| Crystal | Space group | Case | Theory | Remark | Average volume per atom [Å³ per atom] | observed |
|---|---|---|---|---|---|---|
| rock-salt LaAs | - | uniaxially strained by +1.5% along [110] | GGA-PBEsol | - | 28.7 | unstrained LaAs (Fm-3m): volume = 29.09 Å³/atom (diffraction) |
| trigonal ZrTaNb4N6 | P3m1 | under biaxial strain of -0.75% in the (0001) plane | GGA-PBEsol | - | 10.5 | - |
| trigonal ordered Ge0.25Si0.75 | P3m1 | - | DFT-LDA | - | 20.3 | - |
| Zr2CS MAX phase | P63/mmc | under biaxial strain of -1.2% in the (11-20) plane | GGA-PBEsol | - | 14.8 | unstrained Zr2CS (P63/mmc): volume = 15.12 Å³/atom (diffraction) |
| CaC2-II | C2/c | - | r²SCAN | - | 16.2 | CaC2 (P-1): volume = 16.32 Å³/atom (diffraction) |
| rock-salt LaS | - | external pressure of 4.5 GPa | GGA-PBEsol | - | 23.4 | LaS (Fm-3m) at ambient pressure: volume = 25.08 Å³/atom (diffraction) |
| tetragonal Cu2HgSiSe4 | I-4 | under biaxial strain of -1.6% in the (001) plane | MACE-MPA-0+D3(BJ) (machine-learned potential) | - | 22.3 | - |
| CdS | P63mc | - | GGA-PBEsol | - | 24.6 | CdS (F-43m): volume = 24.81 Å³/atom (diffraction) |
| triclinic ordered BaHf0.75Zr0.25S3 | P-1 | uniaxially strained by -2% along [001] | PET-OMat-S+D3(BJ) (machine-learned potential) | - | 24.1 | - |
| monoclinic ordered AlP0.625As0.375 | Pm | - | PBE+D3(BJ) | - | 21.5 | - |
| Ta2Nb4C3 | P-3m1 | +0.75% uniaxial strain along [1-100] | rev-vdW-DF2 | - | 14.1 | - |
| monoclinic IrPtGeSi | Pm | - | PET-OMAD-S (machine-learned potential) | - | 15.1 | - |
| MgCd7Se3Te5 | Cm | - | GGA-PBE | - | 33.5 | - |
| orthorhombic GaAl2N3 | Immm | uniaxially strained by +0.8% along [100] | GGA-PBEsol | - | 8.7 | - |
| hexagonal close-packed Pd | - | under biaxial strain of +2% in the (10-10) plane | GFN1-xTB (tight binding) | - | 16.1 | unstrained Pd (Fm-3m): volume = 14.75 Å³/atom (diffraction) |
| Li3FeN2 | Ibam | at 12 GPa | RPBE | doubtful | 8.4 | - |
| CaAl2Si2-type BaMg2As2 | P-3m1 | - | MACE-MPA-0 (machine-learned potential) | - | 27.4 | - |
| orthorhombic ordered In0.5Ga0.5Se0.25Te0.75 | Fmm2 | uniaxially strained by +3% along [010] | SevenNet-l3i5 (machine-learned potential) | - | 31.1 | - |
| hexagonal ordered Zr0.5Ti0.5N | P-6m2 | - | PET-OMAD-S (machine-learned potential) | - | 10.5 | - |
| plattnerite (PbO2) | - | - | GGA-PBE | - | 14.8 | volume = 13.87 Å³/atom (diffraction) |
| rhombohedral ordered Sc0.5In0.5N | R-3m | - | GGA-PBE | - | 12.4 | - |
| orthorhombic Ge2N2O | Cmc21 | external pressure of 4 GPa | PET-OMat-S (machine-learned potential) | - | 13.5 | Ge2N2O (Cmc21) at ambient pressure: volume = 13.68 Å³/atom (diffraction) |
| monoclinic Hg3S2Se | Cc | - | GGA-PBEsol | - | 26.5 | - |
| hexagonal MgAl2SiO6 | P-6m2 | external pressure of 3 GPa | GGA-PBE | - | 9.6 | - |